Simulation summary

[PBE] trigonal Zn3CS [P3m1]: average volume per atom = 14.5 Å^3/atom
[PW91] hexagonal Ta2HfN3 [P-6]: average volume per atom = 12.0 Å^3/atom
[PBEsol] La2O2Se [P-3m1]: average volume per atom = 20.1 Å^3/atom; vs experimental value: volume 20.44 Å³/atom (diffraction)
[PET-MAD-S 1.6+D3(BJ) (machine-learned potential)] orthorhombic ordered Ge0.5Si0.5O2 [Cmmm], +2% biaxial strain in the (100) plane: average volume per atom = 8.8 Å^3/atom
[r2SCAN+D4] orthorhombic Ag2InGaTe4 [Fmm2], +3.6% uniaxial strain along [010]: average volume per atom = 32.2 Å^3/atom
[LDA] Ru3Co5 [Pmm2], +3% biaxial strain in the (010) plane: average volume per atom = 11.5 Å^3/atom
[PBEsol] cubic ZrO2, at 6 GPa: average volume per atom = 10.6 Å^3/atom; vs experimental value: ZrO2 (Fm-3m) at ambient pressure: volume 11.34 Å³/atom (diffraction)
[PBE] orthorhombic ordered NiGe0.5Si0.5 [Pmn21], -2% biaxial strain in the (010) plane: average volume per atom = 12.8 Å^3/atom
[PBEsol] zinc-blende SiGe [F-43m], at 1 GPa: average volume per atom = 21.2 Å^3/atom
[r²SCAN] tetragonal YLuAl4C4 [P4/m]: average volume per atom = 15.0 Å^3/atom
[CHGNet 0.3.0 (machine-learned potential)] tetragonal ZrTi3NbN5 [I4mm], -1.2% biaxial strain in the (001) plane: average volume per atom = 10.4 Å^3/atom
[EAM (force field)] AgPd [P3m1], -1.2% biaxial strain in the (11-20) plane: average volume per atom = 15.7 Å^3/atom
[r²SCAN] tetragonal LaGa3Te4 [I422]: average volume per atom = 28.3 Å^3/atom
[PBE] rhombohedral BiIn3O6 [R3], +1% uniaxial strain along [11-20]: average volume per atom = 14.2 Å^3/atom
[LDA] γ-P3N5 [Imm2]: average volume per atom = 9.1 Å^3/atom; vs experimental value: volume 9.25 Å³/atom (diffraction)
[LDA] rhombohedral ordered GaSb0.8As0.2 [R3m]: average volume per atom = 26.7 Å^3/atom
[EAM (force field)] monoclinic W3Ag [P2/m], at 7.5 GPa: average volume per atom = 16.2 Å^3/atom
[LDA] NbW2MoSi8 [P2/m], +0.75% biaxial strain in the (010) plane: average volume per atom = 13.6 Å^3/atom
[r²SCAN] cubic SrSbO3 [Pm-3m]: average volume per atom = 14.6 Å^3/atom
[r²SCAN] orthorhombic Sn3SSe2 [Immm]: average volume per atom = 26.4 Å^3/atom
[SevenNet-l3i5 (machine-learned potential)] cubic Ag3Sn [Pm-3m]: average volume per atom = 19.6 Å^3/atom; vs experimental value: Ag3Sn (Pmmn): volume 18.49 Å³/atom (diffraction)
[PET-OMat-S (machine-learned potential)] orthorhombic Sc2AlN3 [Immm]: average volume per atom = 10.6 Å^3/atom
[PET-OMat-S (machine-learned potential)] Mn3Cu3ZnAl5 [P4mm], +0.8% uniaxial strain along [100]: average volume per atom = 13.2 Å^3/atom
[r²SCAN] BaRu2 [P6/mmm]: average volume per atom = 25.8 Å^3/atom
[PET-MAD-S 1.6 (machine-learned potential)] tetragonal Sr2CaTi3O9 [P4/mmm], at 3 GPa: average volume per atom = 11.6 Å^3/atom
[PBE] antiperovskite Co3SnC [Pm-3m], -1.2% biaxial strain in the (001) plane: average volume per atom = 11.2 Å^3/atom
[LDA] B2 HfPt: average volume per atom = 17.4 Å^3/atom; vs experimental value: volume 16.85 Å³/atom (diffraction)
[MACE-MPA-0 (machine-learned potential)] tetragonal PbCaSn2O6 [I-42m]: average volume per atom = 13.4 Å^3/atom
[PBEsol] monoclinic ordered Hf0.5Ti0.5O2 [P21/c], +2% uniaxial strain along [100]: average volume per atom = 11.4 Å^3/atom
[rev-vdW-DF2] rhombohedral Si3C2 [R3m]: average volume per atom = 11.9 Å^3/atom
[PBE] WMoN2 [P-3m1], +1% biaxial strain in the (0001) plane: average volume per atom = 10.3 Å^3/atom
[MACE-MPA-0 (machine-learned potential)] orthorhombic CuGaCl4 [Cmmm], at 8 GPa: average volume per atom = 18.9 Å^3/atom; vs experimental value: CuGaCl4 (P-42c) at ambient pressure: volume 24.90 Å³/atom (288 K, diffraction)